InAlN2 [Pna21] by r2SCAN meta-GGA → heat of formation -0.85 eV atom⁻¹
La-Pt-In compound La2Pt7In12 [P-6] by r2SCAN meta-GGA → magnetic moment per atom 0.00 Bohr magnetons per atom
Sr3LaCr2Mo2O12 [Pm] by r2SCAN meta-GGA → V/N 12.0 Å³ per atom
ordered Ga0.5Al1.5O3 [P-1] by HSE06 hybrid DFT → calculated minimum direct band gap 5.94 eV, calculated band gap with SOC 5.76 eV [experiment: Ga0.5Al1.5O3 (alloy, R-3c): band gap 7.88 eV (film, XPS energy-loss onset)]